Benchmark for C6H6N6O3 (P21/m)

### Volume
| source | value | notes |
|---|---|---|
| r²SCAN+rVV10 | 9.9 Å³/atom | calculated |
| measured | 10.78 Å³/atom | 293 K, diffraction |